Computed values

According to DFT (r2SCAN), BaCu2O5Y in P4/mmm has a highest spin moment in any atom-centred sphere of 0.64 μ_B.

According to r2SCAN+rVV10, BeCsSe3U in Cmcm has a highest spin moment in any atom-centred sphere of 2.66 μ_B, an average spin splitting in the highest 1 eV of occupied states of 0.001 eV and an average spin splitting within 1 eV above the conduction band minimum of 0.017 eV.

At the r2SCAN+U+rVV10 level, Cl2CoH6N2 in C2/m shows a highest spin moment in any atom-centred sphere of 2.58 μ_B.

According to r2SCAN+U, Bi2CuO6Pd in P2_1/c has a highest spin moment in any atom-centred sphere of 0.63 μ_B and an altermagnetic stabilisation energy, min E_other − min EAM of -8.3 meV per magnetic atom.

At the DFT (r2SCAN) level, LaNi2Pt3 in P6/mmm shows a highest spin moment in any atom-centred sphere of 0.39 μ_B.

According to DFT (r2SCAN), La3MnInS7 in P63 has a highest spin moment in any atom-centred sphere of 4.26 μ_B, an average spin splitting in the highest 1 eV of occupied states of 0.012 eV, an average spin splitting within 1 eV above the conduction band minimum of 0.006 eV and an altermagnetic stabilisation energy, min E_other − min EAM of 0.0 meV per magnetic atom.

At the DFT (r2SCAN) level, Ca2FeIr2 in Immm shows a highest spin moment in any atom-centred sphere of 2.96 μ_B.

At the r2SCAN+rVV10 level, F5Pt in C2/c shows a highest spin moment in any atom-centred sphere of 0.34 μ_B and an altermagnetic stabilisation energy, min E_other − min EAM of -3.5 meV per magnetic atom.

According to r2SCAN+U+rVV10, Cl8Fr2Mn3 in C2/m has a highest spin moment in any atom-centred sphere of 4.49 μ_B.

At the DFT (r2SCAN) level, MgRh5V4 in P4/mmm shows a highest spin moment in any atom-centred sphere of 1.02 μ_B.

According to DFT (r2SCAN), FeSe3U in Cmcm has a highest spin moment in any atom-centred sphere of 3.36 μ_B and an altermagnetic stabilisation energy, min E_other − min EAM of -5.1 meV per magnetic atom.

According to DFT (r2SCAN), AlCr2W in Imm2 has a highest spin moment in any atom-centred sphere of 2.08 μ_B.

According to DFT (r2SCAN), IrNiRh6 in P4/mmm has a highest spin moment in any atom-centred sphere of 0.90 μ_B.

At the DFT (r2SCAN) level, AgGdS2 in P4_12_12 shows a highest spin moment in any atom-centred sphere of 6.96 μ_B, an average spin splitting in the highest 1 eV of occupied states of 0.008 eV, an average spin splitting within 1 eV above the conduction band minimum of 0.005 eV and an altermagnetic stabilisation energy, min E_other − min EAM of 0.0 meV per magnetic atom.

According to DFT (r2SCAN), SbTiZr in I4/mmm has a highest spin moment in any atom-centred sphere of 0.55 μ_B.

According to DFT (r2SCAN), B2CNp in R-3m has a highest spin moment in any atom-centred sphere of 3.07 μ_B. Experiment gives it an ordered moment of 0.3 μB (for Np, 4 K, 237Np Mössbauer spectroscopy).